Calculated properties

Within EAM (force field), Ag1 Cu2 Pt1 (R-3m) (+0.8% axial strain in the [0001] direction) is found to have an atomic volume of 14 Å³/atom. Within rev-vdW-DF2, 1T-TaSe<sub>2</sub> (biaxial ε<sub>∥</sub> = +2%, (0001) plane) is found to have a wavenumber of the lowest-lying optical phonon at the Brillouin zone centre (negative if imaginary) of 142.7 cm⁻¹. Li2 Nb1 O6 Ta1 (Amm2) was studied in PBEsol, where its wavenumber of the lowest-lying optical phonon at the Brillouin zone centre (negative if imaginary) equals 60.68 cm⁻¹, its direction-averaged optical dielectric constant equals 3.359 and its long-wavelength refractive index n<sub>∞</sub> averaged over polarisation directions equals 1.833. Within PBE, C2 Hf4 N3 Zr1 (Imm2) (biaxial ε<sub>∥</sub> = -1%, (001) plane) is found to have a distance from Zr to its farthest first-shell neighbor of 2.368 Å and a strain component in the direction normal to (001) of 0.576 %. Within PBE, Ge1 S4 Si1 (I-4) (-1.5% axial strain in the [001] direction) is found to have an a-axis lattice constant of 5.760 Å, a c-axis lattice parameter of 8.771 Å, a density ρ of 2.613 g cm⁻³, a mean nearest-neighbor separation of 2.169 Å, a smallest first-neighbour distance of silicon of 2.150 Å and a distance from Si to its farthest first-shell neighbor of 2.150 Å. Sb2 Se3 (Pnma) (-4.5% axial strain in the [001] direction) was studied in PBE+D3(BJ), where its calculated VBM–CBM gap equals 0.6 eV. Experimentally, unstrained Sb2 Se3 (orthorhombic, Pnma) has a band gap of 1.2 eV. O6 Pb1 Sr1 Ti2 (P4/mmm) (biaxial ε<sub>∥</sub> = -1%, (001) plane) was studied in vdW-DF-cx, where its calculated VBM–CBM gap equals 1.9 eV. When Pb0.5Sr0.5TiO3 (alloy) is measured, the optical gap is 3.55 eV (film). Within r2SCAN, B2 Co1 Fe1 (P2<sub>1</sub>/m) (biaxial ε<sub>∥</sub> = +2.4%, (010) plane) (remark: doubtful) is found to have a net magnetic moment μ of 0.0 Bohr magnetons per atom. A 2D sheet of Ge2 S5 Sb1 Sc1 was studied in PBEsol, where its electron effective mass equals 2.90 m₀. Mo1 Te4 W1 (Pm) (biaxial ε<sub>∥</sub> = -3%, (001) plane) was studied in rev-vdW-DF2, where its average DOS within approximately ±0.4 eV of the Fermi level equals 0.281 states/eV per atom. Ge1 N4 O2 Si2 Ti1 (P1) (-1% axial strain in the [010] direction) was studied in PBE (remark: doubtful), where its electron effective mass equals 1.47 m₀. C1 N1 Ru1 Ta1 (P3m1) was studied in TPSS (remark: doubtful: it includes the strain energy of another functional's geometry), where its formation energy per atom equals -0.1 eV/atom. Within PBE, Fe4CoB2Si (I4/mcm) is found to have a net magnetic moment μ of 0.9 Bohr magnetons per atom. In experiments on Fe4CoB2Si (alloy, tetragonal Cr5B3 type, I4/mcm), the saturation moment per atom is 0.905 μB (5 K, SQUID magnetometry). Within PBE, Mo1 S8 Sn3 (R-3m) (biaxial ε<sub>∥</sub> = +2%, (0001) plane) is found to have an average DOS within approximately ±0.4 eV of the Fermi level of 0.480 states/eV per atom, an elastic strain energy of 3.863 meV/atom and a mean in-plane stress σ<sub>∥</sub> (positive = tensile) of 1.259 GPa. antiperovskite Ca<sub>3</sub>SnO (+2.25% axial strain in the [001] direction) was studied in WC, where its calculated VBM–CBM gap equals 0.0 eV. Cr1 O6 Os1 (P4/mbm) (biaxial ε<sub>∥</sub> = +0.5%, (001) plane) was studied in PBEsol, where its calculated VBM–CBM gap equals 0.0 eV.